crystal  symmetry  system  theory  mean atomic volume [Å3/atom]  observed
trigonal Al2 As1 In1 P2  #156  -  PET-OMat-S (machine-learned potential)  23  -
hexagonal Co1 Pd1  #187  -  PET-OMat-S (machine-learned potential)  13  -
monoclinic Bi1 Ga5 Sb4  #8  -  PET-OMat-S (machine-learned potential)  31  -
monoclinic Ta2 Ti1 W1  #15  -  EAM (force field)  17  -
rhombohedral Ir3 La1  #166  under 8 GPa pressure  PET-OMat-S (machine-learned potential)  18  -
trigonal Cd6 Se1 Te5  #157  under biaxial strain of +2.4% in the (0001) plane  bond-order (force field)  34  -
rhombohedral sodium niobium oxide  #161  -  PBEsol  12  volume 11.93 Å³/atom (84 K, diffraction)
trigonal Ge4 Si3 Zr1  #156  -  PBEsol  23  -